Task: estimate the r2SCAN meta-GGA result for Lu2NBi (space group P4/nmm).
Answer: volume per atom 22 Å³ per atom

Task: estimate the DFT (PBEsol) result for Ce2Ir3PdSi4 (space group P-4m2) (at 2.5 GPa).
Answer: volume strain ε_V -1.368 %

As measured, SrSnO3 (Pnma) has a band gap of 3.88 eV (powder, optical absorption edge).
Q: What does DD-RSH-CAM give for SrSnO3 (space group R-3)?
A: The computed E_gap is 5.9 eV.

Q: What does rVV10 give for C8H12S4 (space group P-1) (at 3 GPa)?
A: The electron effective mass is 1.65 mₑ.

Task: estimate the r2SCAN meta-GGA result for Ni6AgAu (space group P4/mmm) (no spin).
Answer: mean density of states in a window of roughly ±0.2 eV centred on E_F 2.228 states/eV per atom and total energy relative to the FM-initialised calculation 84.90 meV per Ni atom

Task: estimate the HSE06 hybrid DFT result for CaHfPb2O6 (space group P4mm).
Answer: computed E_g^dir 2.949 eV

Task: estimate the DFT (PBEsol) result for CoAu3 (space group Pm-3m) (remark: not the ground state).
Answer: mean density of states in a window of roughly ±0.2 eV centred on E_F 1.608 states/eV per atom, average electron speed at the Fermi level 1.944 10⁵ m/s, modulus of rigidity (Hill average) 11.13 GPa, E_Hill 32.64 GPa, elastic modulus C11 167.2 GPa and elastic modulus C12 160.0 GPa

Q: What does PET-OMAD-S (machine-learned potential) give for Mg2HgC3N6 (space group C2/m) (remark: without LO-TO splitting)?
A: The ω_max(Γ) is 2058 cm⁻¹.

Q: What does DFT (PBEsol) give for orthorhombic BeSiN2?
A: The hole effective mass (harmonic mean over directions) is 0.815 mₑ.

Q: What does HSE12s give for Eu2Zn2GeSn (space group P-6m2) (remark: doubtful: it relaxed to a cell whose proportions differ from the given one's by over 8%; without LO-TO splitting)?
A: The ω_max(Γ) is 212 cm⁻¹.

Q: What does HSE06 hybrid DFT give for V2SSe3 (space group Pmn21) (-1.5% biaxial strain in the (001) plane)?
A: The net magnetic moment μ is 0.4 Bohr magnetons per atom.

Q: What does DD-RSH-CAM give for SrH2F4 (space group Fddd) (on the lattice of CaH2F4)?
A: The computed E_g^dir is 14.65 eV.

Task: estimate the HSE06 hybrid DFT result for RaAgSH (space group P4/nmm).
Answer: electron effective mass 0.26 mₑ

Q: What does DFT (PBEsol) give for Mn3CoSn4 (space group P4/mmm)?
A: The volume per atom is 17 Å³ per atom.

Q: What does HSE06 hybrid DFT give for PtCd15 (space group P-6m2)?
A: The volume per atom is 21 Å³ per atom.

Q: What does r2SCAN+SOC give for Ca6Cd2N (space group Fm-3m) (+1% biaxial strain in the (111) plane)?
A: The mean density of states in a window of roughly ±0.2 eV centred on E_F is 0.711 states/eV per atom.

Task: estimate the PBEsol+D3 result for K2PbBr6 (space group I4/m).
Answer: volume per atom 31 Å³ per atom

Q: What does r2SCAN meta-GGA give for Ga5Al2P3Sb4 (space group R3m) (+3% biaxial strain in the (0001) plane)?
A: The volume per atom is 26 Å³ per atom.

Task: estimate the OFR2 result for V2Os (space group P-3m1).
Answer: computed E_gap 0.0 eV

Q: What does PET-OMAD-S (machine-learned potential) give for Ge7Si (space group P-4m2) (+1% uniaxial strain along [100])?
A: The volume per atom is 22 Å³ per atom.

Q: What does HSE06 hybrid DFT give for ScAl3BN5 (space group Cm)?
A: The computed E_gap is 3.5 eV.

Q: What does DFT (PBEsol) give for AgNaIn2Te4 (space group Amm2)?
A: The relative energy E_rel (reference: I-42m ordering) is 8.172 meV per atom.

Q: What does MS-B86bl give for Rh4Zn3As (space group I4/mmm) (on the lattice of Rh4Zn3Sb)?
A: The mean density of states in a window of roughly ±0.2 eV centred on E_F is 0.282 states/eV per atom.

Q: What does HSE06+D3 give for C3Cl3N3 (space group C2/c) (at 8 GPa) (remark: doubtful)?
A: The hole effective mass (harmonic mean over directions) is 1.312 mₑ.